compound	space group	system	lab value	method	result
rock-salt NaF	Fm-3m	(001) biaxial strain, ε = -1%	unstrained NaF (Fm-3m): volume = 12.49 Å³/atom (341 K, diffraction)	DFT-r2SCAN	atomic volume 12 A^3/atom
In2O3	Pbcn	-	In2O3 (Ia-3): band gap = 2.7 eV	DFT-PBE	computed energy band gap 0.7 eV